Simulation summary

## tetragonal YLa<sub>2</sub>Mg in No. 99
SevenNet-0 (machine-learned potential) results
C44: 4.48 GPa
Poisson's ratio (Hill): 0.434
v<sub>L</sub> (polycrystal): 2.740 km/s
aggregate shear-wave velocity V<sub>S</sub>: 0.938 km/s
Debye temperature Θ<sub>D</sub> from the average sound velocity: 99.33 K

## tetragonal Rh<sub>4</sub>MgGe<sub>6</sub> in No. 121
PET-OMAD-S (machine-learned potential) results
C44: 50.28 GPa
Poisson's ratio (Hill): 0.325
v<sub>L</sub> (polycrystal): 5.236 km/s
aggregate shear-wave velocity V<sub>S</sub>: 2.668 km/s
Debye temperature Θ<sub>D</sub> from the average sound velocity: 347.3 K

## rhombohedral GaIn<sub>8</sub>Mg<sub>6</sub> in No. 148
PET-MAD-S 1.6 (machine-learned potential) results
C44: 9.91 GPa
Poisson's ratio (Hill): 0.397
v<sub>L</sub> (polycrystal): 3.152 km/s
aggregate shear-wave velocity V<sub>S</sub>: 1.304 km/s
Debye temperature Θ<sub>D</sub> from the average sound velocity: 153.5 K

## tetragonal RbCsH<sub>2</sub>Cl<sub>4</sub> in No. 97
DFT-PBEsol results
C44: 5.37 GPa
Poisson's ratio (Hill): 0.310
v<sub>L</sub> (polycrystal): 2.798 km/s
aggregate shear-wave velocity V<sub>S</sub>: 1.469 km/s
Debye temperature Θ<sub>D</sub> from the average sound velocity: 161.9 K

## tetragonal Ru<sub>2</sub>LaGeSi in No. 107
PET-MAD-S 1.6 (machine-learned potential) results
C44: 47.21 GPa
Poisson's ratio (Hill): 0.299
v<sub>L</sub> (polycrystal): 4.371 km/s
aggregate shear-wave velocity V<sub>S</sub>: 2.341 km/s
Debye temperature Θ<sub>D</sub> from the average sound velocity: 294.7 K

## trigonal Ga<sub>4</sub>B<sub>2</sub>As<sub>3</sub>Sb<sub>3</sub> in No. 156
MACE-MPA-0 (machine-learned potential) results
C44: 25.02 GPa
Poisson's ratio (Hill): 0.329
calculated Vickers hardness (empirical relation): 3.507 GPa

## MgAl2S4 in I-42m
PET-OMat-S+D3(BJ) (machine-learned potential) results
C44: 17.83 GPa
Poisson's ratio (Hill): 0.355

## hexagonal In<sub>2</sub>CoZr<sub>6</sub> in No. 189
MACE-MPA-0 (machine-learned potential) results
C44: 50.83 GPa
Poisson's ratio (Hill): 0.320

## Pt4Ni5 in I4/mmm
EAM (force field) results
C44: 80.85 GPa
Poisson's ratio (Hill): 0.374
v<sub>L</sub> (polycrystal): 4.179 km/s
aggregate shear-wave velocity V<sub>S</sub>: 1.877 km/s
Debye temperature Θ<sub>D</sub> from the average sound velocity: 272.7 K

## tetragonal cupric oxide (CuO) in No. 131
SevenNet-0 (machine-learned potential) results
C44: 4.17 GPa
Poisson's ratio (Hill): 0.454
v<sub>L</sub> (polycrystal): 5.111 km/s
aggregate shear-wave velocity V<sub>S</sub>: 1.491 km/s
Debye temperature Θ<sub>D</sub> from the average sound velocity: 226.8 K
observed: CuO (C2/c): Poisson's ratio 0.31 (polycrystal, measured elastic data extrapolated to full density), Debye temperature 390 K (calorimetric, low-temperature heat capacity)

## trigonal MnNaRb<sub>2</sub>H<sub>6</sub> in No. 164
MACE-MPA-0+D3(BJ) (machine-learned potential) results
C44: 3.86 GPa
Poisson's ratio (Hill): 0.280
v<sub>L</sub> (polycrystal): 3.431 km/s
aggregate shear-wave velocity V<sub>S</sub>: 1.896 km/s
Debye temperature Θ<sub>D</sub> from the average sound velocity: 248.1 K

## rhombohedral Nb<sub>3</sub>TiCN<sub>3</sub> in No. 160
SevenNet-0 (machine-learned potential) results
C44: 115.6 GPa
Poisson's ratio (Hill): 0.361
v<sub>L</sub> (polycrystal): 7.420 km/s
aggregate shear-wave velocity V<sub>S</sub>: 3.463 km/s
Debye temperature Θ<sub>D</sub> from the average sound velocity: 524.1 K

## rhombohedral scandium(III) telluride (Sc<sub>2</sub>Te<sub>3</sub>) in No. 148
WC results
C44: 31.09 GPa
Poisson's ratio (Hill): 0.222
v<sub>L</sub> (polycrystal): 3.717 km/s
aggregate shear-wave velocity V<sub>S</sub>: 2.222 km/s
Debye temperature Θ<sub>D</sub> from the average sound velocity: 238.1 K

## tetragonal IrTiO<sub>4</sub> in No. 109
SevenNet-0 (machine-learned potential) results
C44: 65.07 GPa
Poisson's ratio (Hill): 0.373
v<sub>L</sub> (polycrystal): 6.268 km/s
aggregate shear-wave velocity V<sub>S</sub>: 2.821 km/s
Debye temperature Θ<sub>D</sub> from the average sound velocity: 425.9 K

## tetragonal NiRhLaSi<sub>2</sub> in No. 119
MACE-MPA-0 (machine-learned potential) results
C44: 69.11 GPa
Poisson's ratio (Hill): 0.291
v<sub>L</sub> (polycrystal): 5.099 km/s
aggregate shear-wave velocity V<sub>S</sub>: 2.768 km/s
Debye temperature Θ<sub>D</sub> from the average sound velocity: 356.5 K

## trigonal Al<sub>4</sub>AsSb<sub>3</sub> in No. 156
MACE-MPA-0 (machine-learned potential) results
C44: 23.30 GPa
Poisson's ratio (Hill): 0.298
calculated Vickers hardness (empirical relation): 3.862 GPa
v<sub>L</sub> (polycrystal): 4.698 km/s
aggregate shear-wave velocity V<sub>S</sub>: 2.518 km/s
Debye temperature Θ<sub>D</sub> from the average sound velocity: 275.0 K

## hexagonal La<sub>2</sub>RbCsO<sub>4</sub> in No. 187
SevenNet-l3i5 (machine-learned potential) results
C44: 13.70 GPa
Poisson's ratio (Hill): 0.312
v<sub>L</sub> (polycrystal): 4.216 km/s
aggregate shear-wave velocity V<sub>S</sub>: 2.204 km/s
Debye temperature Θ<sub>D</sub> from the average sound velocity: 266.7 K

## Ni2AgSi in P4/mmm
SevenNet-l3i5 (machine-learned potential) results
C44: 42.57 GPa
Poisson's ratio (Hill): 0.313
v<sub>L</sub> (polycrystal): 4.351 km/s
aggregate shear-wave velocity V<sub>S</sub>: 2.268 km/s
Debye temperature Θ<sub>D</sub> from the average sound velocity: 324.1 K

## rhombohedral NiCoRhIr in No. 160
MACE-MPA-0 (machine-learned potential) results
C44: 104.5 GPa
Poisson's ratio (Hill): 0.292
v<sub>L</sub> (polycrystal): 5.685 km/s
aggregate shear-wave velocity V<sub>S</sub>: 3.083 km/s
Debye temperature Θ<sub>D</sub> from the average sound velocity: 436.4 K

## tetragonal InK<sub>2</sub>CsBr<sub>4</sub> in No. 139
PET-OMAD-S (machine-learned potential) results
C44: 3.36 GPa
frequency of the highest optical mode at Γ in the computed cell: 121.6 cm^-1
Poisson's ratio (Hill): 0.307
v<sub>L</sub> (polycrystal): 2.582 km/s
aggregate shear-wave velocity V<sub>S</sub>: 1.363 km/s
Debye temperature Θ<sub>D</sub> from the average sound velocity: 134.9 K

## tetragonal AgAuCa<sub>6</sub> in No. 139
PET-OMAD-S (machine-learned potential) results
C44: 16.39 GPa
Poisson's ratio (Hill): 0.271
v<sub>L</sub> (polycrystal): 3.530 km/s
aggregate shear-wave velocity V<sub>S</sub>: 1.979 km/s
Debye temperature Θ<sub>D</sub> from the average sound velocity: 207.2 K

## tetragonal CdSiSb<sub>2</sub> in No. 122
SevenNet-l3i5 (machine-learned potential) results
C44: 16.38 GPa
frequency of the highest optical mode at Γ in the computed cell: 297.5 cm^-1
Poisson's ratio (Hill): 0.359
v<sub>L</sub> (polycrystal): 3.399 km/s
aggregate shear-wave velocity V<sub>S</sub>: 1.596 km/s
Debye temperature Θ<sub>D</sub> from the average sound velocity: 169.5 K

## tetragonal BSi<sub>2</sub>P in No. 122
SevenNet-l3i5 (machine-learned potential) results
C44: 58.13 GPa
Poisson's ratio (Hill): 0.296
calculated Vickers hardness (empirical relation): 7.014 GPa
v<sub>L</sub> (polycrystal): 7.874 km/s
aggregate shear-wave velocity V<sub>S</sub>: 4.238 km/s
Debye temperature Θ<sub>D</sub> from the average sound velocity: 562.3 K

## tetragonal Nb<sub>8</sub>CN<sub>4</sub> in No. 123
PET-MAD-S 1.6 (machine-learned potential) results
C44: 67.98 GPa
Poisson's ratio (Hill): 0.338